Calculations on W2ZrN3 (P3m1) (on the lattice of W2MoN3) with PW91 yield a calculated bandgap of 0.0 eV.
With PBEsol, we obtain for PbSi7C8 (R3m) (ε_biax = +1% in the (0001) plane) (remark: doubtful: the gap is so narrow that the bands may be crossed or inverted) a calculated bandgap of 0.0 eV.
Calculations on SiMoN2Cl4 (Amm2) with rev-vdW-DF2 yield a calculated bandgap of 1.8 eV.
With LDA, we obtain for HfTaGe2Si2 (C2) a calculated bandgap of 0.0 eV.
With PBEsol, we obtain for Fe6CoPd (Amm2) (+0.75% shear strain between [100] and [010]) a calculated bandgap of 0.0 eV.
With HSE06, we obtain for a sheet of Ga2TeSe (+4.5% uniaxial strain along a shortest lattice vector) a calculated bandgap of 1.8 eV.
Calculations on GaBP2 (P-4m2) (fixed InBP2 cell) with HSE06 yield a calculated bandgap of 0.9 eV.
With LDA, we obtain for VTa3P4 (Pmm2) (fixed VMo3P4 cell) a calculated bandgap of 0.0 eV.
Calculations on ZnCdHg2S2Te2 (P3m1) with LDA yield a calculated bandgap of 0.0 eV.
Calculations on lead zirconate (P4mm) (ε_biax = +0.75% in the (001) plane) with HSE06@PBE yield a calculated bandgap of 3.2 eV.
Calculations on Pb2HfTiO6 (P4mm) with r2SCANh yield a calculated bandgap of 3.6 eV.
With HSE06@PBE, we obtain for cesium magnesium bromide (P63/mmc) a calculated bandgap of 5.4 eV.
With PBE+SOC, we obtain for cubic cadmium telluride a calculated bandgap of 0.3 eV. Experiment gives it a band gap of 1.49 eV (zincblende, 298 K, direct).
With optB88-vdW, we obtain for h-boron nitride (ε_biax = -3% in the (0001) plane) a calculated bandgap of 3.8 eV. In experiments on unstrained BN (hexagonal, P63/mmc), the band gap is 5.8 eV (298 K).
With HSE03, we obtain for tin dioxide (P3221) a calculated bandgap of 3.1 eV. Measurements on SnO2 (phase not stated) find a band gap of 3.5 eV (before swift heavy ion irradiation).
Calculations on Al3B5N8 (Pmm2) with LDA yield a calculated bandgap of 2.5 eV.
Calculations on Sc2Ge2Te5 (P-3m1) (ε_biax = +0.8% in the (10-10) plane) with HSE06 yield a calculated bandgap of 1.0 eV.
Calculations on α-InI3O9 with HSE06@PBE yield a calculated bandgap of 4.8 eV.
With PBEsol, we obtain for SrMgS2 (R-3m) a calculated bandgap of 2.4 eV.
With HSE06, we obtain for Be4La2YScO10 (P1) a calculated bandgap of 6.0 eV.
With GW (G0W0@LDA), we obtain for ZnTe (F-43m) a calculated bandgap of 1.7 eV. In experiments on it, the band gap is 2.3 eV (300 K).
With HSE06, we obtain for ordered SnS0.5Se0.5 (R-3m) a calculated bandgap of 0.1 eV.
With PBE+D3(BJ), we obtain for WSe3 (P4/ncc) (-1% biaxial strain in the (001) plane) a calculated bandgap of 0.3 eV.
With vdW-DF-cx, we obtain for B2 IrAl (Pm-3m) a calculated bandgap of 0.0 eV.
With PBE, we obtain for HfZrSi2 (P21/m) a calculated bandgap of 0.0 eV.
With PBE0@PBE, we obtain for thallium bismuth sulfide (R-3m) a calculated bandgap of 1.4 eV. When TlBiS2 (R-3m) is measured, the band gap is 0.4 eV.
Calculations on Na3LiZn2S4 (Imm2) with HSE06@PBE yield a calculated bandgap of 2.6 eV.
With vdW-DF, we obtain for sodium manganese dioxide (P-1) (uniaxial [001] strain of +1%, laterally clamped) a calculated bandgap of 1.7 eV.
Calculations on ordered Mg0.5Zn0.5O (P4/mmm) with GW (G0W0@PBE) yield a calculated bandgap of 3.4 eV. Measurements on Mg0.5Zn0.5O (alloy) find a band gap of 4.5 eV (film).
Calculations on PZT 50/50 (P4mm) with SCAN yield a calculated bandgap of 2.1 eV.
Calculations on a sheet of BiSc3Se3Te3 with rSCAN yield a calculated bandgap of 1.4 eV.
Calculations on lanthanum zinc titanate (R-3) (ε_biax = -3% in the (0001) plane) with HSE03 yield a calculated bandgap of 4.5 eV. When unstrained La2ZnTiO6 (P21/c) is measured, the band gap is 3.9 eV (powder, diffuse reflectance).